Simulation summary

- WCu₃As₂ (P4̄m2): PET-OMat-S (machine-learned potential) cell volume per atom 15.0 Å^3/atom
- Cu₂O (Pn3̄m), at 2 gigapascals: r2SCAN cell volume per atom 12.6 Å^3/atom; vs expt.: Cu2O (Pn-3m) at ambient pressure: volume 12.96 Å³/atom (diffraction)
- MoP (P6̄m2), (112̄0) biaxial strain, ε = -1%: HISS cell volume per atom 13.7 Å^3/atom; vs expt.: unstrained MoP (P-6m2): volume 14.35 Å³/atom (diffraction)
- chalcostibite CuSbS₂: r²SCAN+D3(BJ)-ATM cell volume per atom 20.6 Å^3/atom; vs expt.: volume 20.70 Å³/atom (diffraction)